Computed values

When NaNCO (R3m, no. 160) (+2% biaxial strain in the (11-20) plane, other dimensions held) is calculated with DFT-r2SCAN, the computed band gap is 4.93 eV. When ScGaAlN3 (P3m1, no. 156) (on the lattice of ScInAlN3) is calculated with GW (G0W0@PBE), the computed band gap is 2.45 eV. When B1 potassium fluoride is calculated with GW (G0W0@LDA), the computed band gap is 10.18 eV. In experiments on it, the band gap is 11.0 eV (NaCl structure, approximate value). We ran rSCAN on Mg2Si (magnesium silicide) (Fm-3m, no. 225) (+1.2% uniaxial strain along [111]) and found that its computed band gap is 0.39 eV. Experimentally, unstrained Mg2Si (Fm-3m) has a band gap of 0.77 eV (extrapolated to 0 K). When wurtzite BeO (P63mc) is calculated with HSE06@PBE, the computed band gap is 9.52 eV. As measured, it has a band gap of 10.6 eV (wurtzite). We ran GW (G0W0@PBEsol) on AlIn3P4 (P-43m) and found that its computed band gap is 1.82 eV. Experimentally, AlIn3P4 (alloy, P63mc) has a band gap of 2.05 eV (nanostructure, 300 K, cathodoluminescence). We ran WC on 2H-silicon and found that its computed band gap is 0.31 eV. Experimentally, it has a band gap of 1.2 eV (4-layer polytype, optical transmission). When rock-salt CaSe (Fm-3m) is calculated with PBE0@PBE, the computed band gap is 3.76 eV. Experiment gives it a band gap of 3.85 eV (NaCl type, single crystal, 2 K, indirect, X conduction band to Gamma valence band). When WVN (P4/nmm, no. 129) is calculated with DFT-PBE, the computed band gap is 0.00 eV. When LaRu2Si2 (Fmmm, no. 69) is calculated with optB88-vdW, the computed band gap is 0.00 eV. Measurements on LaRu2Si2 (ThCr2Si2 type, I4/mmm) find a band gap of 0 eV (a metal, no gap). We ran PBE0 on wurtzite silicon carbide (at 10 GPa) and found that its computed band gap is 3.92 eV. In the lab, SiC (2H, P63mc) at ambient pressure shows a band gap of 3.2 eV. When CaAlSiH (P3m1, no. 156) is calculated with HSE06@PBE, the computed band gap is 0.78 eV. When CuAu-ordered GaAlN2 (P-4m2, no. 115) (-0.5% biaxial strain in the (001) plane) is calculated with r2SCAN+rVV10, the computed band gap is 3.38 eV. We ran DFT-PBEsol on TiSiC2 (P-4m2, no. 115) and found that its computed band gap is 0.36 eV. When MoAg (Pmma, no. 51) is calculated with vdW-DF, the computed band gap is 0.00 eV. When Y2PS (P4/mmm) is calculated with DFT-PBEsol, the computed band gap is 0.00 eV.